Calculated properties

Ru$_{4}$CSi$_{3}$ [R3, #146] / PET-OMAD-S (machine-learned potential) (remark: without LO-TO splitting) / highest-frequency Γ mode without LO–TO splitting: 572 1/cm
tetragonal PtS, (100) plane strained biaxially by -1.5% / MACE-MPA-0 (machine-learned potential) (remark: without LO-TO splitting) / highest-frequency Γ mode without LO–TO splitting: 414 1/cm
Si$_{2}$N$_{2}$O [Cmc2$_{1}$, #36], (010) plane strained biaxially by -3% / PET-OMat-S (machine-learned potential) (remark: without LO-TO splitting) / highest-frequency Γ mode without LO–TO splitting: 1080 1/cm
NaHgBr$_{2}$ [R$\bar{3}$m, #166] / GGA-PBEsol (remark: doubtful: it relaxed to a cell whose proportions differ from the given one's by over 8%; without LO-TO splitting) / highest-frequency Γ mode without LO–TO splitting: 157 1/cm
ordered Mg$_{0.5}$Zn$_{0.5}$Te$_{0.25}$Se$_{0.75}$ [R3m, #160] / GGA-PBEsol (remark: without LO-TO splitting) / highest-frequency Γ mode without LO–TO splitting: 333 1/cm
InP / PET-MAD-S 1.6+D3(BJ) (machine-learned potential) (remark: without LO-TO splitting) / highest-frequency Γ mode without LO–TO splitting: 297 1/cm; vs measured: highest zone-centre phonon = 308.2 cm⁻¹ (zincblende, 4.2 K, quoted from earlier work)
ordered AlP$_{0.5}$Sb$_{0.5}$ [P3m1, #156], under uniaxial strain of -0.5% in the [11$\bar{2}$0] direction / r²SCAN (remark: without LO-TO splitting) / highest-frequency Γ mode without LO–TO splitting: 416 1/cm
Ti$_{3}$MoSi$_{3}$Ge [Pm, #6] / PET-OMat-S (machine-learned potential) (remark: without LO-TO splitting) / highest-frequency Γ mode without LO–TO splitting: 438 1/cm
WS$_{2}$, ultrathin sheet, isotropic in-plane strain of +0.75% / GGA-PBE (remark: without LO-TO splitting) / highest-frequency Γ mode without LO–TO splitting: 424 1/cm
CrMo$_{2}$N$_{3}$ [P$\bar{3}$m1, #164] / MACE-MPA-0 (machine-learned potential) (remark: without LO-TO splitting) / highest-frequency Γ mode without LO–TO splitting: 622 1/cm
ordered Ta$_{0.5}$Nb$_{0.5}$C [P4/mmm, #123], under uniaxial strain of -0.75% in the [110] direction / WC (remark: without LO-TO splitting) / highest-frequency Γ mode without LO–TO splitting: 618 1/cm
B2 InY [Pm$\bar{3}$m, #221], keeping the MgY lattice / PET-MAD-S 1.6 (machine-learned potential) (remark: without LO-TO splitting) / highest-frequency Γ mode without LO–TO splitting: 115 1/cm